Computed values

We ran PBE on MnZnS<sub>2</sub> in P3m1 and found that its V/N is 21.3 Å³/atom.
We ran CHGNet 0.3.0 (machine-learned potential) on Co<sub>3</sub>Fe<sub>5</sub> in Im-3m (-3% (111) biaxial strain) and found that its V/N is 11.0 Å³/atom.
When Hf<sub>3</sub>GeO<sub>8</sub> in P-4m2 is calculated with PBEsol, the V/N is 10.6 Å³/atom.
When Zr<sub>3</sub>HfS<sub>8</sub> in Pm is calculated with PBEsol, the V/N is 19.6 Å³/atom.
Experiment gives GeF2 (P212121) a volume of 16.73 Å³/atom (diffraction). When GeF2 in P212121 is calculated with rev-vdW-DF2 (remark: doubtful: two programs disagree under rev-vdW-DF2), the V/N is 15.7 Å³/atom.
In experiments on NiK2O2 (I4/mmm), the volume is 20.06 Å³/atom (diffraction). When NiK<sub>2</sub>O<sub>2</sub> in I4/mmm is calculated with PW91, the V/N is 20.2 Å³/atom.
We ran PBEsol on Co<sub>6</sub>NbTa in P4/mmm (under uniaxial strain of +1% in the [100] direction) and found that its V/N is 11.6 Å³/atom.
When Hf<sub>2</sub>BiKO<sub>6</sub> in Amm2 (+0.75% (100) biaxial strain) is calculated with PET-OMat-S (machine-learned potential), the V/N is 14.5 Å³/atom.